DFT results

DFT-r2SCAN predicts that Ta3VSe10 (space group Amm2, orthorhombic) has a calculated direct gap Eg,dir of 0.477 eV. PBE+D3(BJ) gives WMoS2Se2 (space group P-6m2, hexagonal) (biaxially strained by -4.5% in the (0001) plane) a calculated direct gap Eg,dir of 1.260 eV. Experimentally, WMoS2Se2 (alloy, P63/mmc) has an optical gap of 1.74 eV (nanostructure, UV-Vis absorbance). DFT (LDA) predicts that InGa6ScN8 (space group P-42m, tetragonal) has a calculated direct gap Eg,dir of 1.585 eV. TASK predicts that BaSrTi2O6 (space group Fm-3m) has a calculated direct gap Eg,dir of 2.534 eV. Measurements on BaSrTi2O6 (alloy, Pm-3m) find a smallest direct gap of 3.96 eV (film, optical transmittance). WC gives CdZn3S3Se (space group R3m, rhombohedral) (-1% [0001] uniaxial strain) a calculated direct gap Eg,dir of 1.331 eV. DFT-PBEsol gives BaSnTi2O6 (space group P4/mmm, tetragonal) a calculated direct gap Eg,dir of 1.503 eV. B3LYP gives PbTiO2S (space group P4/mmm) a calculated direct gap Eg,dir of 1.252 eV. GFN1-xTB (tight binding) gives 3C-SiC (space group F-43m) (+1.5% biaxial strain in the (001) plane, other dimensions held) a calculated direct gap Eg,dir of 3.788 eV. As measured, unstrained SiC (3C, F-43m) has a smallest direct gap of 5.8 eV (X5v-X1c critical point transition, assigned with band calculation, reflectivity). DFT-PBE predicts that GaAl2BN4 (space group Pm, monoclinic) has a calculated direct gap Eg,dir of 3.182 eV. GW (G₀W₀@PBE) gives Tl3AsSe3 (space group R3m, rhombohedral) a calculated direct gap Eg,dir of 1.410 eV. In the lab, it shows a band gap of 1.3 eV. PBE0@PBE gives Si2CN4 (space group Aea2, orthorhombic) a calculated direct gap Eg,dir of 6.526 eV. HSE06@PBE predicts that W2S3Se (space group P3m1, trigonal) has a calculated direct gap Eg,dir of 2.020 eV. GW (G₀W₀@PBE) predicts that Ge3SiO8 (space group P2/m, monoclinic) (biaxially strained by +1.6% in the (010) plane) has a calculated direct gap Eg,dir of 4.094 eV. DFT (LDA) predicts that Pb2OS (space group P-4m2, tetragonal) (remark: doubtful: the gap is so narrow that the bands may be crossed or inverted) has a calculated direct gap Eg,dir of 0.321 eV. HSE06@PBE gives Zn3SSe2 (space group P3m1, trigonal) (uniaxially strained by +1% along [1-100], zero transverse strain) a calculated direct gap Eg,dir of 2.424 eV. HSEsol gives Ga4PAs3 (space group Amm2) a calculated direct gap Eg,dir of 1.273 eV. As measured, Ga4PAs3 (alloy, F-43m) has a band gap of 1.72 eV (film, photoluminescence).